DFT results

crystal, space group, system, functional, remark, result, measured
Al4 Sr1, I4/mmm, "substitutional Zr on the Sr site (Zr_Sr), 1 in 5", LDA (VWN), -, average DOS within approximately ±0.4 eV of the Fermi level 0.443 states/eV per atom, -
Al2 Li1 Ni1, Fm-3m, "(1 1 0)-oriented surface, 4.2 Å film", DFT-PBEsol, doubtful: it includes the strain energy of another functional's geometry, specific surface energy 1.25 J/m², -
ilmenite NaSbO3, R-3, -, DFT-PBEsol, -, unit cell dimension a 5.335 Å; cell length c 16.02 Å, "a = 5.301, c = 15.932 Å (X-ray diffraction)"
Hf1 S1 Se1, P3m1, "neutral Cu at an interstitial site (Cu_i), 36-atom cell, from the pure elements", DFT (LDA), doubtful: it includes the strain energy of another functional's geometry, defect formation energy 0.56 eV, -
Ag1 Cu1 Pd1 Sn1, Pmn21, "(1 0 0)-oriented surface, 6.8 Å film", MS2, -, workfunction 4.66 eV, -
ordered BiBr0.5Cl2.5, -, 2D form, DFT-PBEsol, -, formation energy -1.00 eV/atom, -
LaYAl2O6, R32, -, HSE06@PBE, -, calculated widest gap in the density of states around E_F 6.679 eV; calculated HOMO-LUMO energy gap ΔE_HL 6.679 eV, -
Sn3GeO8, Immm, -, hybrid DFT (HSE06), -, calculated widest gap in the density of states around E_F 2.689 eV; calculated HOMO-LUMO energy gap ΔE_HL 2.689 eV, -
β-silicon nitride, -, "substitutional O on the N site (O_N) (site 1 of 2), 12.5% O", GFN1-xTB (tight binding), -, calculated widest gap in the density of states around E_F 3.186 eV; calculated HOMO-LUMO energy gap ΔE_HL 0.000 eV, undoped Si3N4 (amorphous): band gap = 5.0 eV (stoichiometric)
Ag2GaAlS4, I-4, "neutral Ag-on-S antisite, 32-atom cell", DFT-PBEsol, -, net spin magnetic moment per cell 0.980 Bohr magnetons; max. atomic spin moment m_s 0.084 Bohr magnetons, -
C1 Ga2 S1, P3m1, under +2% of biaxial strain in the (0001) plane (on the ordered crystal's own axes), B3LYP, -, calculated widest gap in the density of states around E_F 2.340 eV; calculated HOMO-LUMO energy gap ΔE_HL 2.340 eV, -
orthorhombic platinum silicide, Pnma, "(0 1 0)-oriented surface, 5.4 Å film", optB88-vdW, -, average DOS within approximately ±0.2 eV of the Fermi level 0.394 states/eV per atom, -
B2 Co1 Mn1, Pmn21, -, DFT-PBE, -, average DOS within approximately ±0.2 eV of the Fermi level 0.501 states/eV per atom; spin polarization near the Fermi level -48.05 %; max. atomic spin moment m_s 1.678 Bohr magnetons, -
Sn2HfGeSi2N8, Pm, "neutral N vacancy (site 1 of 8), 28-atom cell", DFT (LDA), -, average outward relaxation of the first-neighbor shell around the defect -0.165 Å; displacement d_max of the most displaced host atom 0.291 Å, -
Ge2 Mn2 Th1, I4/mmm, "(1 0 0)-oriented surface, 4.0 Å film", DFT-PBEsol, -, ⟨d_NN⟩ 2.495 Å; film thickness t from the outermost nuclear positions 2.737 Å; shortest interatomic contact 2.396 Å, -
zinc silicon nitride, P21/c, -, DFT (r2SCAN), -, static dielectric constant 9.0, -
Mg1 S2 Se2 Zn3, P3m1, "(11-20)-oriented surface, 8.0 Å film", PBEsol+D3(BJ), -, conduction band minimum below the vacuum level 3.54 eV, -
Hf2ZrNbO8, Amm2, "neutral Nb interstitial, 24-atom cell, from the pure elements", DFT-PBEsol, doubtful, defect formation energy 3.67 eV, -
C1 Hf1 N1 Zr1, P4/mmm, "neutral N vacancy (V_N), 32-atom cell", DFT-PBE, -, average DOS within approximately ±0.4 eV of the Fermi level 0.226 states/eV per atom, -
Al3 N4 Y1, P3m1, "(11-20)-oriented surface, 4.9 Å film", DFT-PBEsol, -, ionization potential (IP) 4.26 eV, -
Hf1 N3 Ti1 Zr1, P3m1, "substitutional C on the N site (C_N) (next to 3 Hf and 3 Zr), 1 in 12", PW91, doubtful: it includes the strain energy of another functional's geometry, substitution energy 1.81 eV, -
VNbO4, Imm2, "(100) surface, 8.0 Å film", optB88-vdW, -, workfunction 4.41 eV, -
cubic barium stannate, -, -, DFT-PBEsol, -, mean atomic volume 14.1 Å3/atom, volume = 13.87 Å³/atom (diffraction)
Cd1 Hg1 S5 Zn3, R3m, "(11-20)-oriented surface, 5.9 Å film", DFT-PBEsol, -, ionization potential (IP) 6.02 eV, -
Al2 As3 Ga3 P2, Cm, -, HSE06@PBE, -, calculated E_g 2.05 eV, -
CuMg2GaS4, I-42m, -, DFT-PBE, -, mean atomic volume 21.2 Å3/atom, -
NaNCO, R3m, "neutral Na vacancy, 52-atom cell", DFT (r2SCAN), -, net spin magnetic moment per cell 1 Bohr magnetons; max. atomic spin moment m_s 0.040 Bohr magnetons, -
tetragonal zirconia, -, "(1 0 1)-oriented surface, 14.7 Å film", DFT (LDA), doubtful: it includes the strain energy of another functional's geometry, specific surface energy 1.51 J/m², "ZrO2 (tetragonal, P42/nmc): mean surface energy = 0.9 J/m² (nanostructure, surface enthalpy, nanocrystalline samples, area from XRD crystallite size, oxide melt solution calorimetry)"
2H-gallium phosphide, -, "(11-20)-oriented surface, 3.9 Å film", DFT-PBE, -, specific surface energy 0.53 J/m², "GaP (zinc-blende, F-43m): surface energy = 1.9 J/m² ((110) face)"
Ag3 Sn2 Zn3, Pmm2, "substitutional Al on the Sn site (Al_Sn) (site 2 of 2), 1 in 8", DFT (r2SCAN), doubtful, average DOS within approximately ±0.4 eV of the Fermi level 0.258 states/eV per atom, -
Al1 As2 In4 P3, R3m, -, DFT (LDA), -, lowest optical-branch frequency at the BZ center (negative for an imaginary mode) 34.59 cm⁻¹, -
TiIrO4, I-4m2, "(100) surface, 3.9 Å film", SevenNet-0 (machine-learned potential), -, specific surface energy 0.55 J/m², -